{"compound": "LiLa2CuO2S2", "space_group": "P-4m2, No. 115", "system": "under biaxial strain of -0.8% in the (100) plane", "method": "PBEsol+D3", "volume [Å³/atom]": 16.0}
{"compound": "wurtzite InP", "space_group": "P63mc", "system": "-2.4% uniaxial strain along [11-20]", "method": "HSE06 hybrid DFT", "volume [Å³/atom]": 25.4, "lab value": "unstrained InP (F-43m): volume = 25.27 Å³/atom (diffraction)"}
{"compound": "PdSe6Br2", "space_group": "P-1, No. 2", "method": "optB88-vdW", "volume [Å³/atom]": 27.0}
{"compound": "AgNiIn2Bi2", "space_group": "F222, No. 22", "method": "mBEEF", "volume [Å³/atom]": 22.2}